Computed values

Ag2CdGeS4 (No. 31), substitutional Se on the S site (site 2 of 3), on 1 of 16 sublattice sites by r2SCAN+D3(BJ)-ATM => calculated widest gap near the Fermi level 0.970 eV, calculated gap between filled and empty levels 0.970 eV; vs experiment: undoped Ag2CdGeS4 (Pna21): band gap 2.32 eV (UV/vis/NIR diffuse reflectance)
magnesium manganese tin oxide MgMn2SnO6 (No. 146), substitutional S on the O site (site 1 of 2), on 1 of 24 sublattice sites by HSE06 (remark: doubtful: the cells may be in different spin or electronic states, so their differences needn't come from the stated change) => calculated widest gap near the Fermi level 1.815 eV, calculated gap between filled and empty levels 1.815 eV
Hf2S3Se (P3m1) by HSE06+D3(BJ) => calculated widest gap near the Fermi level 1.364 eV, calculated gap between filled and empty levels 1.364 eV
zirconium oxide ZrO2 (No. 137), substitutional Pt on the Zr site, on 1 of 16 sublattice sites by MS-PBEl => calculated widest gap near the Fermi level 2.670 eV, calculated gap between filled and empty levels 2.670 eV; vs experiment: undoped ZrO2 (tetragonal, P42/nmc): band gap 5.8 eV